Formula; Symmetry; Case; Theory; Remark; Result; expt.
CsTiCl₃; P6₃/mmc, no. 194; (0001) plane strained biaxially by -1.5%; r2SCAN; doubtful; largest spin moment on one atom 1.490 μB; -
Sc2Y2AlN5; R3m; +1.5% biaxial strain in the (0001) plane; PBEsol; -; strain normal to the (0001) plane -0.716 %; -
L12 Au₃Ni; Pm3̄m, no. 221; -; rSCAN; -; calculated band gap 0.00 eV; -
Mg₅Zn₂O₇; C2/m, no. 12; uniaxial strain ∥ [010]: +4.5%; r2SCAN+D4; -; "mean electronic relative permittivity 3.447; long-wavelength refractive index (mean over directions) 1.857"; -
CdO; Fm3̄m, no. 225; uniaxial strain ∥ [110]: +0.8%; PET-OMat-S (machine-learned potential); -; volume 13.7 Å³/atom; unstrained CdO (Fm-3m): volume 12.94 Å³/atom (diffraction)
Si8Ge3C3Sn2; P3m1; -1% uniaxial strain along [0001]; PBE; -; mean transverse strain 0.261 %; -
Pb₅HgTe₆; P6̄m2, no. 187; -; PBE; -; "density 6.538 g/cm³; mean distance to the nearest neighbour 3.151 Å; lattice constant a 5.496 Å; lattice constant c 19.44 Å; mean distance from the Pb site to its 4 nearest neighbours 3.188 Å"; -
WMoO₄; P6̄m2, no. 187; -; PBEsol; -; hole mass (harmonic mean over directions) 0.485 m_e; -
rutile NiF₂; P4₂/mnm, no. 136; -; PBEsol; -; bulk modulus 126 GPa; bulk modulus 120.71 GPa (rutile, 300 K, adiabatic, Hill average from single-crystal elastic constants, ultrasonic pulse)
Ti2CoPtSi2; P21/m; -; SevenNet-0 (machine-learned potential); -; volume 14.0 Å³/atom; -
WAs; P6₃mc, no. 186; -; PBE; doubtful; mean Fermi velocity 3.367 10⁵ m/s; -
AgNO₃; R3̄c, no. 167; with the lattice vectors of NaNO₃; MACE-MPA-0 (machine-learned potential); -; "shear modulus (Hill average) 6.30 GPa; Young's modulus (Hill average) 17.76 GPa; elastic constant C11 62.21 GPa; elastic constant C12 47.56 GPa; elastic constant C13 35.51 GPa; elastic constant C33 27.33 GPa"; -
Y₂Sc₃InN₆; Cm, no. 8; ε_biax = -3.6% in the (001) plane, all other strains zero; PBE; -; "mean distance to the nearest neighbour 2.229 Å; shortest distance from Sc to its first shell of neighbours 2.205 Å; longest distance from Sc to its first shell of neighbours 2.276 Å"; -
Co2Ag2As; Cccm; -; PBE; -; magnetic moment 0.00 μB/atom; -
Mg₂SiO₄; P3̄m1, no. 164; (101̄0) plane strained biaxially by +3%; PBEsol; -; lowest optical phonon at the zone centre (negative if imaginary) 135.8 cm⁻¹; -
NaTlZn₂F₆; Pmm2, no. 25; pressure: 2.5 GPa; SCAN; -; calculated band gap 4.47 eV; -
CdHgSeTe; P3m1, no. 156; uniaxial strain ∥ [0001]: -1%; HSE06; -; calculated band gap 0.28 eV; -
SnZnO₂; P4mm, no. 99; pressure: 4.5 GPa; LDA; -; hole mass (harmonic mean over directions) 0.452 m_e; -
Sc₃V₃Bi₂; Amm2, no. 38; -; PBE; doubtful; density of states within about 0.2 eV of the Fermi level 1.181 states/eV per atom; -
SnSe; -; atomically thin sheet, under an in-plane biaxial strain of +1.5%; PBE; -; "energy relative to the unstrained cell 3.053 meV/atom; mean in-plane stress, positive in tension 0.631 N/m"; -
InGa; I4̄m2, no. 119; -; PET-OMAD-S (machine-learned potential); -; volume 22.5 Å³/atom; -
C₂Si; P3m1, no. 156; ε_biax = -3.6% in the (0001) plane, all other strains zero; PBE; without LO-TO splitting; highest zone-center phonon 1142 cm-1; -
HfNbTi₂O₈; Pmmm, no. 47; -; PBEsol; -; volume 11.2 Å³/atom; -
TiNbMoSi₆; P2, no. 3; -; rSCAN; -; density of states within about 0.2 eV of the Fermi level 0.310 states/eV per atom; -